Computed values

## Ge<sub>5</sub>N<sub>8</sub>Si (R-3m), (0001) in-plane biaxial strain of -0.8%
PET-OMat-S (machine-learned potential) results
volume per atom: 10 Å^3/atom

## AsSbCl3I3 (P3)
MACE-MPA-0+D3(BJ) (machine-learned potential) results
volume per atom: 36 Å^3/atom

## Ni3Cu3Sn2 (R-3m)
PBE results
volume per atom: 14 Å^3/atom

## rutile-type ruthenium(IV) oxide, (001) in-plane biaxial strain of +1%
GFN1-xTB (tight binding) results
volume per atom: 11 Å^3/atom
measured: unstrained RuO2 (P42/mnm): volume = 10.45 Å³/atom (diffraction)

## delafossite-type copper tantalum nitride, (0001) in-plane biaxial strain of -1.2%
PBEsol results
volume per atom: 12 Å^3/atom
measured: unstrained CuTaN2 (R-3m): volume = 12.38 Å³/atom (293 K, diffraction)

## BiLi<sub>2</sub>NbO<sub>6</sub> (R-3), pressure: 2 GPa
PBE results
volume per atom: 11 Å^3/atom

## Ga<sub>4</sub>SSe<sub>3</sub> (P3m1), P3m1 site ordering, fraction of unlike pairs = 0%
PET-MAD-S 1.6+D3(BJ) (machine-learned potential) results
volume per atom: 24 Å^3/atom

## InNi<sub>2</sub>Ti (Fm-3m), (001) in-plane biaxial strain of +1.5%
PBEsol results
volume per atom: 14 Å^3/atom

## HfN<sub>5</sub>Nb<sub>4</sub> (Immm)
PET-MAD-S 1.6 (machine-learned potential) results
volume per atom: 11 Å^3/atom

## PbSbAsO6 (P312), -1% biaxial strain in the (0001) plane
PBE results
volume per atom: 14 Å^3/atom

## PtSiV<sub>6</sub> (Pm-3)
PBE results
volume per atom: 13 Å^3/atom

## PdNiGe2 (Pmn21), +1% uniaxial strain along [001]
PBE results
volume per atom: 15 Å^3/atom

## Be<sub>3</sub>CaO<sub>4</sub> (P-62c)
MACE-MPA-0 (machine-learned potential) results
volume per atom: 10 Å^3/atom

## half-Heusler TiCoSb (F-43m), -1.2% uniaxial strain along [110]
LAK results
volume per atom: 17 Å^3/atom

## CoFePdRh (Pmmm)
PBEsol results
volume per atom: 13 Å^3/atom

## AlLa<sub>2</sub>O<sub>6</sub>Ru (P4/mmm), pressure: 12 GPa
PET-OMAD-S (machine-learned potential) results
volume per atom: 11 Å^3/atom

## InGaAl4N6 (P3m1), +0.8% biaxial strain in the (11-20) plane
MACE-MPA-0+D3(BJ) (machine-learned potential) results
volume per atom: 12 Å^3/atom

## 1T-iridium ditelluride
PBE+D3(BJ) results
volume per atom: 24 Å^3/atom
measured: IrTe2 (C2): volume = 23.77 Å³/atom (100 K, diffraction)

## bismuth antimonate (P-4m2)
PBEsol results
volume per atom: 13 Å^3/atom
measured: BiSbO4 (C2/c): volume = 12.86 Å³/atom (293 K, diffraction)

## Al<sub>2</sub>B<sub>3</sub>Sb<sub>5</sub> (I-4m2)
PBE results
volume per atom: 23 Å^3/atom

## Al<sub>4</sub>Ga<sub>2</sub>N<sub>3</sub>Sb<sub>3</sub> (P3m1)
r2SCAN+rVV10 results
volume per atom: 18 Å^3/atom

## GeMg<sub>2</sub>O<sub>6</sub>Ti (R3), (10-10) in-plane biaxial strain of -2.4%
PBE results
volume per atom: 10 Å^3/atom

## HfO<sub>6</sub>Sr<sub>2</sub>Ti (P4/mmm), pressure: 12 GPa
LDA results
volume per atom: 12 Å^3/atom

## Al<sub>2</sub>O<sub>6</sub>ScY (P-3m1), pressure: 2.5 GPa
PBE results
volume per atom: 11 Å^3/atom